Simulation summary

r²SCAN+D3(BJ) predicts that the (11-20) ordered ZnSe0.5Te0.5 surface (P3m1) (d_slab = 4.2 Å) has an ionization energy of 6.0 eV.
HSEsol predicts that the (11-20) Ge1 Se1 Sn2 Te2 surface (P3m1) (d_slab = 8.7 Å) has an ionization energy of 5.1 eV.
rSCAN predicts that a free-standing 2D crystal of I6 Sn1 Zn1 has an ionization energy of 6.4 eV.
GGA-PBE predicts that a free-standing 2D crystal of Mo1 Se2 has an ionization energy of 5.3 eV.
GGA-PBEsol predicts that the (010) Bi2 Sb2 Se3 Te3 surface (Cm) (d_slab = 4.2 Å) has an ionization energy of 4.8 eV.
AM05 predicts that the (001) Ag1 As1 O2 surface (C2) (d_slab = 12.6 Å) has an ionization energy of 5.0 eV.
GGA-PBE predicts that the (100) F1 Te1 Y1 surface (P4/nmm) (d_slab = 6.1 Å) has an ionization energy of 4.1 eV.
HSE06@PBE gives the (11-20) Al2 C1 O1 surface (P-6m2) (d_slab = 5.2 Å) an ionization energy of 5.4 eV.
HSE06 hybrid DFT predicts that a sheet of CaCdBr4 has an ionization energy of 8.3 eV.
PBE0@PBE gives a free-standing 2D crystal of ordered MoS0.5Se1.5 (C2/m) (1L) (remark: doubtful) an ionization energy of 6.1 eV.
GGA-PBE predicts that the (010) Cd1 Hg2 Mg2 S2 Te3 surface (Cm) (d_slab = 8.7 Å) has an ionization energy of 5.6 eV.
Experiment gives GeSe (orthorhombic (GeS-type, Pnma)) an ionisation energy of 5.47 eV (photoemission). DFT-LDA gives a free-standing 2D crystal of orthorhombic GeSe (1L) an ionization energy of 4.8 eV.
WC predicts that the (11-20) Ba1 H6 Pb1 surface (R-3m) (d_slab = 10.9 Å) has an ionization energy of 4.6 eV.
BLYP predicts that a free-standing 2D crystal of Al1 Cl3 has an ionization energy of 7.7 eV.
GGA-PBE predicts that the (100) ordered Ba0.5Sr0.5F2 surface (P4/nmm) (d_slab = 8.4 Å) has an ionization energy of 6.4 eV.
DFT-LDA gives the (001) F3 Mg1 Na1 surface (Pnma) (d_slab = 10.7 Å) an ionization energy of 8.3 eV.